{"formula": "UCu2P2", "sg": "P-3m1", "xc": "r2SCAN meta-GGA", "heat of formation [eV atom⁻¹]": -0.7}
{"formula": "Nd2Os2Ga", "sg": "Immm", "xc": "r2SCAN meta-GGA", "heat of formation [eV atom⁻¹]": -0.3}
{"formula": "perovskite ErLaO3", "xc": "HSE06 hybrid DFT", "heat of formation [eV atom⁻¹]": -3.6}
{"formula": "Fe4K2O7", "sg": "#162", "xc": "r²SCAN+U", "heat of formation [eV atom⁻¹]": -1.8}
{"formula": "Suzuki-type MgLi6Br8", "sg": "#225", "xc": "r²SCAN+rVV10", "heat of formation [eV atom⁻¹]": -1.7}
{"formula": "PtFe3", "sg": "#225", "xc": "r2SCAN meta-GGA", "heat of formation [eV atom⁻¹]": -0.2}
{"formula": "Al6Fe5", "sg": "#71", "xc": "r2SCAN meta-GGA", "heat of formation [eV atom⁻¹]": -0.2}
{"formula": "La3Ge", "sg": "#86", "xc": "GGA-PBEsol", "heat of formation [eV atom⁻¹]": -0.5}
{"formula": "2H-CrCuO2", "experimental value": "CrCuO2 (delafossite 3R, R-3m): formation enthalpy = -670.8 kJ/mol (powder, 298 K, third-law analysis of literature emf data with measured heat capacity)", "xc": "r²SCAN+U+rVV10", "heat of formation [eV atom⁻¹]": -1.8}
{"formula": "Bi2Al2Ho5", "sg": "#64", "xc": "r²SCAN+rVV10", "heat of formation [eV atom⁻¹]": -0.7}
{"formula": "HfSe", "sg": "#187", "xc": "r2SCAN meta-GGA", "heat of formation [eV atom⁻¹]": -1.4}
{"formula": "Ge3TeSe2", "sg": "#164", "xc": "r²SCAN+rVV10", "heat of formation [eV atom⁻¹]": -0.2}